DFT results

When VAgGa (space group P4/nmm) is calculated with HSE06, the calculated VBM–CBM gap is 0.0 eV.
When CdHg$_{2}$Zn$_{2}$Se$_{5}$ (space group I$\bar{4}$m2) (+2% biaxial (001) strain at constant perpendicular cell length) is calculated with HSE06, the calculated VBM–CBM gap is 0.9 eV.
We ran rVV10 on Si13C (space group I-4m2) (on the lattice of Ge13C) and found that its calculated VBM–CBM gap is 0.2 eV.
We ran HSE06+D3 on InSeI (space group C2/m) and found that its calculated VBM–CBM gap is 2.2 eV.
When In$_{3}$YSb$_{2}$Te$_{6}$ (space group Cm) is calculated with N12-SX, the calculated VBM–CBM gap is 1.1 eV.
We ran LDA on MgY$_{3}$S (space group Pm$\bar{3}$m) and found that its calculated VBM–CBM gap is 0.0 eV.
When BSi$_{2}$As (space group I$\bar{4}$2d) (+1% (100) biaxial strain) is calculated with WC, the calculated VBM–CBM gap is 0.0 eV.
We ran PBEsol on VRuIrGa (space group F$\bar{4}$3m) (3 GPa) and found that its calculated VBM–CBM gap is 0.0 eV.
When Ta$_{5}$Ru (space group C2/m) is calculated with PBEsol+DMFT, the calculated VBM–CBM gap is 0.0 eV.
We ran DD-r2SCANH on KRbAgRhF6 (space group F-43m) and found that its calculated VBM–CBM gap is 5.6 eV.
When ordered Ge$_{0.25}$Si$_{0.75}$ (space group P2/m) (-1.5% (010) biaxial strain) is calculated with HISS, the calculated VBM–CBM gap is 0.8 eV.
We ran GLLB-SC on ordered Sn$_{0.5}$Si$_{0.5}$O$_{2}$ (space group I$\bar{4}$) (+4.5% biaxial (001) strain at constant perpendicular cell length) and found that its calculated VBM–CBM gap is 6.6 eV.
Experiment gives GaAl2N3 (alloy, P63mc) a band gap of 4.87 eV (film, optical transmittance and reflectance). We ran HSE06 on GaAl$_{2}$N$_{3}$ (space group I$\bar{4}$m2) (+2.4% [100] uniaxial strain) and found that its calculated VBM–CBM gap is 4.4 eV.
When CdHOBr (space group P63mc) is calculated with PBEsol, the calculated VBM–CBM gap is 1.6 eV.
We ran WC on Ca$_{2}$PdSn$_{3}$ (space group Cm) and found that its calculated VBM–CBM gap is 0.0 eV.
We ran AM05 on NbMo$_{2}$Pt (space group P4/mmm) and found that its calculated VBM–CBM gap is 0.0 eV.
We ran HSE06 on Na$_{2}$MgHgF$_{6}$ (space group R3) (-1% [1$\bar{1}$00] uniaxial strain) and found that its calculated VBM–CBM gap is 5.0 eV.
When Ag2HgO4 (space group I41/a) is calculated with HISS, the calculated VBM–CBM gap is 2.4 eV.
We ran HISS on SnSi3Ge3C (space group Cm) and found that its calculated VBM–CBM gap is 0.0 eV.
When monoclinic I4 O1 Rb1 Ta1 (space group C2) is calculated with rVV10, the calculated VBM–CBM gap is 0.8 eV.
We ran HSE06 on Ca$_{2}$La$_{2}$Al$_{3}$GaSi$_{4}$ (space group Cm) and found that its calculated VBM–CBM gap is 0.0 eV.
When LiMgGaO$_{3}$ (space group Imm2) is calculated with DSH, the calculated VBM–CBM gap is 6.8 eV.
We ran HSE06 on MoSiGe (space group P3212) (at 6 GPa) and found that its calculated VBM–CBM gap is 0.5 eV.
We ran HSE06 on YCuSTe (space group R$\bar{3}$m) and found that its calculated VBM–CBM gap is 2.0 eV.